First-principles data

Compound & Space group & expt. & Theory & Average volume per atom [Å³ per atom] \\
\hline
orthorhombic CsTiSSe & Pmm2 & - & SevenNet-0 (machine-learned potential) & 33.5 \\
hexagonal niobium nitride (Nb5N6) & P6_3/mcm & volume = 11.02 Å³/atom (diffraction) & PET-OMat-S (machine-learned potential) & 11.4 \\
Au2O3 & Fdd2 & volume = 12.95 Å³/atom (diffraction) & PBEsol+D3 & 13.1 \\
RbMnF4 & P21/c & volume = 15.33 Å³/atom (293 K, diffraction) & PBE+U & 16.3 \\